Calculated properties

CsAu<sub>3</sub>S<sub>2</sub> (P-3m1) was studied in MACE-MPA-0 (machine-learned potential), where its Hill shear modulus equals 3.23 GPa, its Young's modulus (Voigt–Reuss–Hill average) equals 8.78 GPa, its elastic modulus C<sub>11</sub> equals 15.59 GPa, its elastic modulus C<sub>12</sub> equals 9.12 GPa, its elastic modulus C<sub>13</sub> equals 7.80 GPa and its elastic modulus C<sub>33</sub> equals 13.87 GPa.
As measured, In0.5Ga1.5O3 (alloy, monoclinic beta-Ga2O3 type (dominant), C2/m) has a band gap of 4.55 eV (film). ordered In<sub>0.5</sub>Ga<sub>1.5</sub>O<sub>3</sub> (Cm) (+0.75% uniaxial strain along [010]) was studied in HSE06@PBE, where its calculated smallest direct gap equals 3.273 eV.
Within DFT (LDA), Cd<sub>2</sub>SnGeAs<sub>4</sub> (C2) is found to have a volume per atom of 25.7 Å³ per atom.
Co<sub>2</sub>AgAl (P-6m2) was studied in optB88-vdW, where its density of states within about 0.2 eV of the Fermi energy equals 1.238 states/eV per atom, its avg. Fermi velocity v<sub>F</sub> equals 2.163 10⁵ m/s, its spin polarisation near the Fermi level equals -49.53 % and its maximum local spin moment equals 0.882 Bohr magnetons.
Within DFT-PBE, Y<sub>2</sub>GeSiO<sub>7</sub> (Cm) (+0.75% uniaxial strain along [001]) is found to have an a of 6.969 Å, a unit cell dimension b of 9.123 Å, a c-axis lattice parameter of 4.930 Å, a ρ<sub>calc</sub> of 4.234 g/cm³, a mean NN distance of 1.796 Å and a shortest Si–X distance (X in the first shell) of 1.646 Å.
V<sub>2</sub>STe<sub>2</sub> (P-6m2) (spins alternating (0001) planes) was studied in optB86b-vdW, where its total magnetic moment per atom equals 0.24 Bohr magnetons per atom.
Within DFT-PBEsol, chromium sesquiselenide (R-3) (+2.25% uniaxial strain along [0001], other dimensions held) is found to have a total magnetic moment per atom of 0.00 Bohr magnetons per atom.
stannite-type Cu<sub>2</sub>ZnGeTe<sub>4</sub> (+2% biaxial strain in the (100) plane, other dimensions held) was studied in DFT (r2SCAN), where its mean NN distance equals 2.614 Å, its shortest Te–X distance (X in the first shell) equals 2.588 Å and its longest Te–neighbour distance in the first coordination sphere equals 2.704 Å.
In the lab, MnRuAs (Fe2P type, P-62m) at ambient pressure shows a saturation moment per atom of 1.3 μB. MnRuAs (P-62m) (at 6 GPa) was studied in DFT (r2SCAN), where its total magnetic moment per atom equals 1.35 Bohr magnetons per atom.
Within PET-OMAD-S+D3(BJ) (machine-learned potential), RbLiS (P6<sub>3</sub>/mmc) (on the lattice of KLiS) is found to have a Hill shear modulus of 25.07 GPa, a Young's modulus (Voigt–Reuss–Hill average) of 63.87 GPa, an elastic modulus C<sub>11</sub> of 79.04 GPa, an elastic modulus C<sub>12</sub> of 29.56 GPa, an elastic modulus C<sub>13</sub> of 37.36 GPa and an elastic modulus C<sub>33</sub> of 59.14 GPa.
PbSi<sub>5</sub>Ge<sub>5</sub>C (Cm) was studied in PET-OMAD-S (machine-learned potential), where its Hill shear modulus equals 43.01 GPa, its Young's modulus (Voigt–Reuss–Hill average) equals 108.7 GPa, its Hill-averaged Poisson ratio equals 0.264, its polycrystalline longitudinal sound velocity equals 5.245 km s⁻¹, its speed of sound (shear waves, polycrystal) equals 2.970 km s⁻¹ and its elastic Debye temperature θ<sub>D</sub> equals 359.2 K.
ordered Si<sub>0.5</sub>Ge<sub>0.5</sub> (P6<sub>3</sub>/mmc) was studied in DFT-PBEsol (remark: doubtful), where its avg. Fermi velocity v<sub>F</sub> equals 10.97 10⁵ m/s.